compound	space group	case	method	result	lab value
monoclinic cobalt aluminum oxide CoAlO3	P2_1/c	-	r2SCAN+U	ρ 5.23 g cm⁻³; energy relative to the most stable decomposition products 27 meV atom⁻¹	-
monoclinic RhGe3AsP2	Cm	-	r2SCAN	ΔHf -0.32 eV per atom	-
cubic BeP2O5F2	I2_13	-	r2SCAN+rVV10	magnetic moment per atom 0.00 μB/atom	-
cubic cesium thallium cobalt fluoride Cs2TlCoF6	Fm-3m	-	r2SCAN+U	ρ 5.55 g cm⁻³	-
tetragonal chromium tantalum oxide Cr2TaO6	P4_2/mnm	-	r2SCAN	computed bandgap energy 0.00 eV	-
LuSbO4	I41/a	-	HSE06	computed bandgap energy 4.25 eV	-
TlAuPSe3	C2/m	-	PBE	mean atomic volume 28.3 Å³ per atom	volume = 25.81 Å³/atom (175 K, diffraction)
monoclinic NaGeB3	Pm	-	r2SCAN	mean atomic volume 12.3 Å³ per atom	-
monoclinic sodium nickel manganese oxide Na4Ni2Mn3O10	C2	-	PBE	ΔHf -1.54 eV per atom	-
tetragonal lithium iron fluoride LiFeF4	I4_1md	transition: Néel	r2SCAN+U fit to orders, Monte Carlo	T_N from exchange constants fitted to spin-configuration energies 100 K	-
trigonal calcium carbonate	P3_221	gap: HSE06, wavelength: 589, thickness: 500	r2SCAN with independent particles and HSE06's gap	electronic contribution to the relative permittivity at the independent-particle level 2.68	CaCO3 (calcite, R-3c): electronic permittivity = 2.182 (along c, extrapolated from visible refractive index, refractive index dispersion)
orthorhombic sodium vanadium chloride NaVCl3	Cmcm	-	r2SCAN+U	largest atomic magnetic moment 2.44 Bohr magnetons; μ0M 0.00 T; energy by which FM order is favored over the best competing order -117 meV per magnetic atom	-
cubic Pt-Zn-Pb compound Pt6ZnPb	Fm-3m	-	a learned potential, which relaxed it where DFT didn't	average atomic volume at the MLIP-relaxed geometry 15.55 Å³ per atom; formation energy (MLIP relaxation, no DFT) -0.204 eV per atom; energy above the convex hull after relaxation with a machine-learned potential alone 39 meV atom⁻¹	-
TiFeB4	P6/mmm	-	r2SCAN	ΔHf -0.56 eV per atom	-
V2Be3B	Cmcm	-	r2SCAN	shear elastic modulus 188 GPa; Young's modulus 431 GPa	-
orthorhombic CsIOCl2	Pba2	-	HSE06	computed bandgap energy 2.22 eV	-